Calculated properties

crystal & space group & system & functional & remark & result & measured \\
\hline
hexagonal intermetallic Li6InSn & #187 & - & HSE12s & - & theoretical band gap E_g 0.00 eV & - \\
orthorhombic intermetallic Cr2FeAl & #47 & under biaxial strain of +2.4% in the (001) plane & PET-OMat-S (machine-learned potential) & - & lowest Γ-point phonon frequency excluding acoustic modes (imaginary reported as negative) 140.4 cm⁻¹ & - \\
monoclinic Li2 Sc2 Se3 Te1 & #5 & - & PBEsol & - & cell volume per atom 27.3 Å³ per atom & - \\
orthorhombic intermetallic KAg2 & #74 & - & SOGGA & - & density of states N(E) averaged over approximately E_F ± 0.2 eV 0.335 states/eV per atom & - \\
tetragonal intermetallic TiPdAu & #107 & under biaxial strain of -1.5% in the (110) plane & r2SCAN & - & cell volume per atom 15.6 Å³ per atom & - \\
ilmenite-type lithium niobate & - & +2% biaxial strain in (11-20), no Poisson relaxation & M06-SX & - & theoretical lowest direct band-gap energy E_dir 6.196 eV & unstrained LiNbO3 (R3c): smallest direct gap 4.3 eV (single crystal, 298 K, direct transition) \\
cubic rhenium trioxide & - & ε_[111] = +1%, uniaxial & PBEsol & - & theoretical band gap E_g 0.00 eV & unstrained ReO3 (Pm-3m): band gap 0 eV (a metal, no gap) \\
η-manganese(II) nitride & #139 & under uniaxial strain of -2.4% in the [001] direction, other dimensions fixed & PBEsol & - & density of states N(E) averaged over approximately E_F ± 0.4 eV 0.660 states/eV per atom; highest Gamma-point phonon wavenumber of the calculated cell 675.4 cm⁻¹; largest on-site spin moment 2.353 Bohr magnetons & unstrained Mn3N2 (I4/mmm): ordered moment 3.4 μB (for Mn, 11 K, neutron powder diffraction) \\
NiAs-type AlP & P63/mmc & at 4 GPa & GFN1-xTB (tight binding) & - & lowest Γ-point phonon frequency excluding acoustic modes (imaginary reported as negative) 172.1 cm⁻¹ & - \\
HfRu3N4 & Pm-3m & - & PBEsol & - & net magnetic moment μ 0.29 μB/atom & - \\
hexagonal Ge1 Hg1 Se1 Te1 & #187 & - & rVV10 & without LO-TO splitting & maximum zone-center phonon frequency (no LO-TO splitting) 151 cm⁻¹ & - \\
orthorhombic strontium orthogermanate (Sr2GeO4) & #70 & - & PBEsol & - & static k value 9.0 & - \\
Li4CdN2 & R-3m & - & r2SCAN & - & heat of formation -0.39 eV atom⁻¹ & - \\
Mg2TiO4 & Pbam & - & PBEsol & without LO-TO splitting & maximum zone-center phonon frequency (no LO-TO splitting) 710 cm⁻¹ & Mg2TiO4 (alloy, Fd-3m): highest zone-centre phonon 728 cm⁻¹ (Raman spectroscopy) \\
hexagonal Ge2 Mo3 Si1 Ti3 & #189 & ε_[0001] = -1%, uniaxial & PBEsol & - & density of states N(E) averaged over approximately E_F ± 0.2 eV 0.795 states/eV per atom; strain-induced change in total energy 0.972 meV per atom; tension-positive uniaxial stress -2.170 GPa & - \\
MgCdZn5Se7 & R3m & - & TASK & - & theoretical band gap E_g 2.66 eV & - \\